Computed values

* B2SeS (space group R-3m, No. 166): DFT (r2SCAN) average volume per atom 15.8 Å3/atom
* CdBaLi7 (space group Amm2, No. 38): DFT (r2SCAN) average volume per atom 25.3 Å3/atom
* BiNa3O3 (space group I-43m, No. 217): DFT (r2SCAN) average volume per atom 15.8 Å3/atom
* HT-InLi3Br6: r2SCAN+rVV10 average volume per atom 24.6 Å3/atom
* BaAl2SeI6 (space group P1): r2SCAN+rVV10 average volume per atom 41.5 Å3/atom
* SnCl3 (space group P312, No. 149): r2SCAN+rVV10 average volume per atom 27.0 Å3/atom
* I2O5 (space group Pbcn): r2SCAN+D4 average volume per atom 15.2 Å3/atom
* CrIn3O6 (space group R3, No. 146): r2SCAN+U average volume per atom 12.3 Å3/atom
* CuLi2Br2Cl (space group P-3m1, No. 164): r2SCAN+rVV10 average volume per atom 21.8 Å3/atom
* HgSrCl4 (space group I41/a, No. 88): r2SCAN+rVV10 average volume per atom 27.1 Å3/atom
* BaGeO3 (barium germanate) (space group P-1, No. 2): r2SCAN+rVV10 average volume per atom 16.9 Å3/atom
* CsCaN3Cl2 (space group P2/m, No. 10): r2SCAN+rVV10 average volume per atom 25.7 Å3/atom
* rock-salt scandium monoxide: r2SCAN+rVV10 average volume per atom 10.9 Å3/atom
* Sn2P2S6 (tin thiohypodiphosphate) (space group R-3, No. 148): HSE06+D3 average volume per atom 22.9 Å3/atom [experiment: Sn2P2S6 (P21/c): volume 22.66 Å³/atom (diffraction)]
* Li2Dy3O10B3 (space group P1, No. 1): DFT (r2SCAN) average volume per atom 11.5 Å3/atom
* Zn3Pt4Ge3Si2 (space group P-43m, No. 215): DFT (r2SCAN) average volume per atom 17.0 Å3/atom